Calculations on MoCr3 [Cmcm] with r2SCAN yield a mean atomic volume of 13.5 Å3/atom.
With r2SCAN, we obtain for NdPd₂O₄ [I4₁/a] a mean atomic volume of 12.5 Å3/atom.
With r2SCAN+rVV10, we obtain for CsSmMnSe₃ [Cmcm] a mean atomic volume of 31.0 Å3/atom. Measurements on it find a volume of 31.32 Å³/atom (153 K, diffraction).
Calculations on Cu₂SiSe₂S [Cmc2₁] with B3LYP yield a mean atomic volume of 21.0 Å3/atom.
Calculations on gamma2-Mn5Al8 [R3m] with r2SCAN yield a mean atomic volume of 14.5 Å3/atom.
Calculations on Sc₂BeSi₃ [Fmmm] with r2SCAN yield a mean atomic volume of 15.7 Å3/atom.
With r2SCAN+rVV10, we obtain for half-Heusler CaAuBi a mean atomic volume of 27.0 Å3/atom. When it is measured, the volume is 26.80 Å³/atom (diffraction).
With r2SCAN, we obtain for BaGe₄O₉ (barium tetragermanate) [P6̄c2] a mean atomic volume of 14.2 Å3/atom. When BaGe4O9 (P3) is measured, the volume is 13.17 Å³/atom (diffraction).
Calculations on Zr₂N₂Po [P6₃/mmc] with r2SCAN yield a mean atomic volume of 17.4 Å3/atom.
With r2SCAN+rVV10, we obtain for CaSn₂O₃ [Pnma] a mean atomic volume of 17.9 Å3/atom.
With HSE06, we obtain for GePN₃ [Cc] a mean atomic volume of 12.0 Å3/atom.
Calculations on Cd₆GeO₈ [Fm3̄m] with r2SCAN yield a mean atomic volume of 13.2 Å3/atom.
With r2SCAN+rVV10, we obtain for RbAuTe₂ [P4/mbm] a mean atomic volume of 35.0 Å3/atom.
With PBEsol, we obtain for Sr₃Hg₂ [P4/mbm] a mean atomic volume of 34.9 Å3/atom.
With r2SCAN+rVV10, we obtain for Mg₃Al₂S₆ [R3] a mean atomic volume of 22.7 Å3/atom.
With r2SCAN+rVV10, we obtain for MgZn₄Te₅ [I4̄m2] a mean atomic volume of 29.1 Å3/atom.